Calculated properties

Crystal	Symmetry	System	experimental value	Theory	Theoretical band gap [eV]
1T-SnSe₂	-	sheet, thickness of 4 layers	bulk SnSe2 (P-3m1): band gap = 1.2 eV (300 K, optical absorption)	PBE+rVV10L	0.6
TiCrSe₂	#164	(101̄0) face, 12.7 Å thick film	-	PBE	0.0